Sr₃CaN₂Br₂ (R3̄m) was studied in SevenNet-0 (machine-learned potential), where its lowest ω_opt(Γ) (< 0 if imaginary) equals -49.42 cm^-1.

Li₂InBS₄ (I4̄) was studied in DFT (r2SCAN), where its computed smallest direct gap equals 3.509 eV.

Mg₄PdAg (P4/mmm) was studied in DFT (LDA), where its lowest ω_opt(Γ) (< 0 if imaginary) equals 62.49 cm^-1.

Bi₂VSbO₈ (I4̄) (5 GPa) was studied in DFT (r2SCAN) (remark: without LO-TO splitting), where its top zone-centre optical mode equals 804 cm^-1.

Within PBEsol+DMFT, Fe5Al4Si (P4/mmm) is found to have a largest long-lived d-shell local moment in the paramagnetic state of 0.573 Bohr magnetons, a maximum instantaneous local moment of a d shell of 1.717 Bohr magnetons and a quasiparticle mass enhancement of 1.601.

WMo₂S₂Se₄ (Cm) (uniaxial strain ε = +1.2% along [010]) was studied in GFN1-xTB (tight binding) (remark: without LO-TO splitting), where its top zone-centre optical mode equals 377 cm^-1.

Within DFT (PBEsol), BeO₂ (Pa3̄) is found to have an E_f of -1.53 eV atom⁻¹.

Within DFT (PBEsol), LaWO₄ (Cmmm) is found to have a DOS within ~0.2 eV of EF of 0.385 states/eV per atom, a shear modulus (VRH average) of 49.74 GPa, an isotropic Young's modulus in the Voigt–Reuss–Hill (VRH) scheme of 136.2 GPa, a Hill-averaged Poisson ratio of 0.369, a polycrystalline longitudinal sound velocity of 5.646 km s⁻¹ and a polycrystalline shear wave velocity of 2.572 km s⁻¹.

BaAlCuAs2 (I-4m2) was studied in hybrid DFT (HSE06), where its computed E_gap equals 0.48 eV.

Within DFT (LDA), TaNb₂Cr₂Mo (Cmmm) ((010)-plane biaxial strain: -2.4%) is found to have a mean atomic volume of 14.4 A^3/atom.

δ′-NbN (P6₃/mmc) (uniaxial strain ε = -1.6% along [0001]) was studied in DFT (LDA) (remark: without LO-TO splitting), where its top zone-centre optical mode equals 697 cm^-1.

Ba₂Al₃GaO₈ (P1) was studied in DFT (PBEsol), where its average high-frequency dielectric constant equals 3.177 and its mean long-wavelength refractive index equals 1.782.

Within hybrid DFT (HSE06), BaCaOTe (P6₃mc) is found to have an E_f of -2.19 eV atom⁻¹.

Within PET-OMAD-S (machine-learned potential), NaLuRuH₆ (F4̄3m) is found to have a bulk modulus of 65 GPa.

CsAuO₂ (C2/m) was studied in hybrid DFT (HSE06), where its E_f equals -0.62 eV atom⁻¹.

Within DFT (LDA), Ta₂Zr₂GeSi (P4mm) (remark: doubtful: it includes the strain energy of another functional's geometry) is found to have an E_f of -0.33 eV atom⁻¹.

Within PET-OMAD-S (machine-learned potential), Zr₂ZnIn (Cmmm) is found to have a shear modulus (VRH average) of 49.76 GPa, an isotropic Young's modulus in the Voigt–Reuss–Hill (VRH) scheme of 128.7 GPa, a Hill-averaged Poisson ratio of 0.293, a polycrystalline longitudinal sound velocity of 4.703 km s⁻¹, a polycrystalline shear wave velocity of 2.546 km s⁻¹ and an elastic-constant Debye temperature TD of 313.7 K.

Ti₄CN₃ (Pmmm) (constrained to the Zr₄CN₃ lattice) was studied in r2SCAN+SOC, where its DOS within ~0.2 eV of EF equals 0.546 states/eV per atom.

CuAu-ordered CuInS₂ was studied in DFT (PBEsol) (remark: without LO-TO splitting), where its top zone-centre optical mode equals 304 cm^-1. Experimentally, CuInS2 (I-42d) has a highest zone-centre phonon of 328 cm⁻¹ (infrared spectroscopy).

Cd₃MgS₃Se (P3m1) was studied in DFT (PBEsol) (remark: doubtful), where its direction-averaged lattice contribution to the thermal conductivity at room temperature equals 6.869 W m⁻¹ K⁻¹, its lattice thermal conductivity κL along c at room temperature equals 4.660 W m⁻¹ K⁻¹ and its mean phonon thermal conductivity κph at room temperature, excluding phonon-isotope scattering equals 7.065 W m⁻¹ K⁻¹.

Hf2TaC2N (I4mm) was studied in DFT (PBEsol), where its lowest ω_opt(Γ) (< 0 if imaginary) equals 130.5 cm^-1, its phonon resistivity ρph perpendicular to c at room temperature equals 14.62 micro-ohm cm, its phonon-limited electrical resistivity ρc at room temperature equals 24.79 micro-ohm cm, its electron-phonon coupling strength λ equals 0.542 and its average distance an electron travels between collisions at room temperature equals 6.509 nm.

Fr₂BaSrF₆ (Fm3̄m) ((111)-plane biaxial strain: +2%) was studied in PET-MAD-S 1.6 (machine-learned potential) (remark: without LO-TO splitting), where its top zone-centre optical mode equals 405 cm^-1.

Within SevenNet-l3i5 (machine-learned potential), HfNbGaC (P-3m1) is found to have a shear modulus (VRH average) of 65.57 GPa, an isotropic Young's modulus in the Voigt–Reuss–Hill (VRH) scheme of 172.7 GPa, an elastic stiffness c11 of 234.2 GPa, an elastic stiffness c12 of 111.8 GPa, an elastic stiffness c13 of 123.6 GPa and an elastic stiffness c33 of 227.5 GPa.

Within r2SCAN+D3(BJ), W₂MoS₆ (Cm) ((001)-plane biaxial strain: +1.2%) (remark: without LO-TO splitting) is found to have a top zone-centre optical mode of 453 cm^-1.

Within rMS-RPBEl, L10 MnNi (P4/mmm) is found to have a DOS within ~0.4 eV of EF of 0.807 states/eV per atom and a maximum local spin moment of 3.549 Bohr magnetons.

Ta2WTi3 (Amm2) (on the lattice of Ta2WMo3) was studied in DFT (r2SCAN), where its average nearest-neighbour interatomic distance equals 2.707 Å and its average of the 8 shortest interatomic distances from the Ti site equals 2.787 Å.

Within DFT (LDA), CsMgRhCl₆ (P312) (remark: doubtful) is found to have a hole effective mass mh* harmonically averaged over directions of 4.645 m0.

In₂AlGaAs₂Sb₂ (Pm) ((001)-plane biaxial strain: -1.5%) was studied in DFT (r2SCAN), where its distance from In to its farthest first-shell neighbor equals 2.782 Å and its strain along the (001) plane normal equals 0.972 %.

Within hybrid DFT (HSE06), antiperovskite La3InO (Pm-3m) (+1.5% uniaxial strain along [110]) (remark: without LO-TO splitting) is found to have a top zone-centre optical mode of 340 cm^-1.

LaScZn2 (P4/mmm) was studied in PET-OMat-S (machine-learned potential), where its lowest ω_opt(Γ) (< 0 if imaginary) equals 85.32 cm^-1.

Within PET-OMat-S (machine-learned potential), SrRu₂SiAs (I4mm) is found to have a maximum zone-centre vibrational frequency of the computational cell of 375.3 cm^-1.

In₃AlAsSb₃ (R3m) was studied in DFT (PBEsol), where its lowest ω_opt(Γ) (< 0 if imaginary) equals 28.47 cm^-1.